{"formula": "Ba4Cu", "sg": "Cmce", "xc": "optB86b-vdW", "volume [Å³ per atom]": 50.4}
{"formula": "cubic Ge15 O48 Sr16 Ta1", "sg": "No. 225", "xc": "r2SCANh", "volume [Å³ per atom]": 11.1}
{"formula": "tetragonal strontium scandium tin oxide (Sr2Sc2Sn2O)", "sg": "No. 139", "xc": "vdW-DF3-opt2", "volume [Å³ per atom]": 24.7}
{"formula": "orthorhombic CrRh5 intermetallic", "sg": "No. 65", "xc": "r2SCAN meta-GGA", "volume [Å³ per atom]": 13.6}
{"formula": "chernovite (yttrium arsenate)", "xc": "r2SCAN meta-GGA", "volume [Å³ per atom]": 13.1, "experimental value": "volume 12.40 Å³/atom (diffraction)"}
{"formula": "Pd3S8", "sg": "R-3", "xc": "r2SCAN meta-GGA", "volume [Å³ per atom]": 18.3}
{"formula": "tetragonal thallium mercury tin telluride (Tl2HgSnTe4)", "sg": "No. 121", "xc": "HSE06 hybrid DFT", "volume [Å³ per atom]": 33.9, "experimental value": "volume 31.54 Å³/atom (175 K, diffraction)"}
{"formula": "orthorhombic La2Zn5Sn intermetallic", "sg": "No. 63", "xc": "r2SCAN meta-GGA", "volume [Å³ per atom]": 21.6, "experimental value": "volume 21.76 Å³/atom (200 K, diffraction)"}